Simulation summary

1. Ga2AlSbAs2 (P3m1, No. 156): DFT-PBEsol elastic stiffness c44 31.40 GPa, VRH Poisson's ratio 0.264, Vickers hardness (empirical model) 5.175 GPa, polycrystalline longitudinal sound velocity 4.675 km/s, polycrystalline shear wave velocity 2.648 km/s, Debye temperature from elastic constants 300.6 K
2. hcp Ru (P63/mmc): EAM (force field) elastic stiffness c44 199.8 GPa, VRH Poisson's ratio 0.316, polycrystalline longitudinal sound velocity 7.611 km/s, polycrystalline shear wave velocity 3.946 km/s, Debye temperature from elastic constants 551.1 K; vs measured: C44 189.2 GPa (hexagonal, single crystal, 293 K, ultrasonic), Poisson's ratio 0.25 (hcp), longitudinal speed of sound 6728 m/s (polycrystal, 293 K), transverse speed of sound 3.93 km/s (single crystal, 295 K), Debye temperature 600 K (hexagonal)
3. PbMgSeTe (R3m, No. 160): SevenNet-l3i5 (machine-learned potential) elastic stiffness c44 22.58 GPa, VRH Poisson's ratio 0.300, polycrystalline longitudinal sound velocity 3.270 km/s, polycrystalline shear wave velocity 1.746 km/s, Debye temperature from elastic constants 190.4 K
4. RbKZn2F6 (P4/mmm): SevenNet-l3i5 (machine-learned potential) elastic stiffness c44 33.25 GPa, VRH Poisson's ratio 0.289, polycrystalline longitudinal sound velocity 5.215 km/s, polycrystalline shear wave velocity 2.841 km/s, Debye temperature from elastic constants 388.2 K
5. TiAl3O6 (R3): MACE-MPA-0 (machine-learned potential) elastic stiffness c44 99.51 GPa, VRH Poisson's ratio 0.280, polycrystalline longitudinal sound velocity 9.440 km/s, polycrystalline shear wave velocity 5.218 km/s, Debye temperature from elastic constants 826.9 K
6. HfTa2NbC4 (R3m, No. 160): PET-MAD-S 1.6 (machine-learned potential) elastic stiffness c44 202.7 GPa, VRH Poisson's ratio 0.244, polycrystalline longitudinal sound velocity 6.077 km/s, polycrystalline shear wave velocity 3.536 km/s, Debye temperature from elastic constants 518.2 K
7. In5ScN6 (P31m, No. 157), on the lattice of In5AlN6: PET-OMat-S (machine-learned potential) elastic stiffness c44 49.09 GPa, VRH Poisson's ratio 0.349, polycrystalline longitudinal sound velocity 5.840 km/s, polycrystalline shear wave velocity 2.815 km/s, Debye temperature from elastic constants 381.8 K
8. 2H-Ge: PET-MAD-S 1.6 (machine-learned potential) elastic stiffness c44 31.07 GPa, VRH Poisson's ratio 0.235, Vickers hardness (empirical model) 5.782 GPa, polycrystalline longitudinal sound velocity 4.596 km/s, polycrystalline shear wave velocity 2.704 km/s, Debye temperature from elastic constants 313.6 K; vs measured: Ge (Fd-3m): Poisson's ratio 0.278 (close to -s12/s11, cube-axis value), microindentation hardness 7.644 GPa; Ge (cubic, Fd-3m): longitudinal speed of sound 5.295 km/s (0 K), transverse speed of sound 3.207 km/s (0 K); Ge (diamond structure, Fd-3m): Debye temperature 370 K (approximate value)
9. ZrZn3 (Pm-3m, No. 221): WC elastic stiffness c44 77.30 GPa, VRH Poisson's ratio 0.298, polycrystalline longitudinal sound velocity 4.883 km/s, polycrystalline shear wave velocity 2.621 km/s, Debye temperature from elastic constants 345.1 K
10. Fe2Co5Pd3 (P3m1): EAM (force field) elastic stiffness c44 51.54 GPa, VRH Poisson's ratio 0.355, polycrystalline longitudinal sound velocity 5.011 km/s, polycrystalline shear wave velocity 2.374 km/s, Debye temperature from elastic constants 342.6 K
11. Cu: DFT-PBE elastic stiffness c44 79.04 GPa; vs measured: C44 75.4 GPa (at room temperature, by averaging published measurements, on single crystals)
12. Ga2AlP2Sb (P3m1), on the lattice of Ga2AlAs2Sb: DFT (LDA) elastic stiffness c44 36.65 GPa, VRH Poisson's ratio 0.200, polycrystalline longitudinal sound velocity 5.104 km/s, polycrystalline shear wave velocity 3.125 km/s, Debye temperature from elastic constants 355.4 K
13. RbCa2AsSe (I-4m2, No. 119): DFT-PBE elastic stiffness c44 -0.93 GPa
14. NbNi9Ga2 (P4/mmm, No. 123): PET-OMat-S (machine-learned potential) elastic stiffness c44 121.5 GPa, VRH Poisson's ratio 0.296, polycrystalline longitudinal sound velocity 5.871 km/s, polycrystalline shear wave velocity 3.160 km/s, Debye temperature from elastic constants 462.4 K
15. Ta3Se8 (R-3): MACE-MPA-0 (machine-learned potential) elastic stiffness c44 33.21 GPa, VRH Poisson's ratio 0.221, polycrystalline longitudinal sound velocity 3.008 km/s, polycrystalline shear wave velocity 1.801 km/s, Debye temperature from elastic constants 203.3 K
16. Pb4SeSTe2 (P4/mmm): GFN1-xTB (tight binding) elastic stiffness c44 14.86 GPa, VRH Poisson's ratio 0.297
17. rock-salt HfN (Fm-3m, No. 225): revTPSS elastic stiffness c44 116.4 GPa, VRH Poisson's ratio 0.258, polycrystalline longitudinal sound velocity 6.010 km/s, polycrystalline shear wave velocity 3.430 km/s, Debye temperature from elastic constants 503.1 K; vs measured: C44 150 GPa (rock salt), Poisson's ratio 0.25 (cubic), Debye temperature 421 K (B1, calorimetric, computed per mole of metal atoms, not per mole of all atoms, low-temperature specific heat)
18. Co3Cu4 (R-3m, No. 166): PET-OMat-S (machine-learned potential) elastic stiffness c44 54.21 GPa
19. In6BAs7 (R3m, No. 160): PET-MAD-S 1.6+D3(BJ) (machine-learned potential) elastic stiffness c44 24.59 GPa, VRH Poisson's ratio 0.322, Vickers hardness (empirical model) 3.668 GPa, polycrystalline longitudinal sound velocity 4.066 km/s, polycrystalline shear wave velocity 2.084 km/s, Debye temperature from elastic constants 234.7 K
20. Hg3S2Se (P31m, No. 157): PET-OMat-S (machine-learned potential) elastic stiffness c44 13.29 GPa, VRH Poisson's ratio 0.351, polycrystalline longitudinal sound velocity 2.999 km/s, polycrystalline shear wave velocity 1.439 km/s, Debye temperature from elastic constants 158.1 K
21. alpha-Tl: PET-OMat-S (machine-learned potential) elastic stiffness c44 2.30 GPa, VRH Poisson's ratio 0.457, polycrystalline longitudinal sound velocity 1.707 km/s, polycrystalline shear wave velocity 0.481 km/s, Debye temperature from elastic constants 51.73 K; vs measured: C44 7.3 GPa (hexagonal, single crystal, 298 K), Poisson's ratio 0.454 (hcp), longitudinal speed of sound 1630 m/s (hcp), transverse speed of sound 480 m/s, Debye temperature 94 K (hcp, calorimetric)
22. GeSi4C5 (P3m1, No. 156): PET-MAD-S 1.6 (machine-learned potential) elastic stiffness c44 146.8 GPa
23. Zn4SnSiO8 (I-4, No. 82): rigid-ion Morse (force field) elastic stiffness c44 48.91 GPa, VRH Poisson's ratio 0.375, polycrystalline longitudinal sound velocity 5.666 km/s, polycrystalline shear wave velocity 2.536 km/s, Debye temperature from elastic constants 368.2 K
24. wurtzite AlN (P63mc): PET-MAD-S 1.6 (machine-learned potential) elastic stiffness c44 117.7 GPa; vs measured: C44 118 GPa (hexagonal, single crystal, 298 K)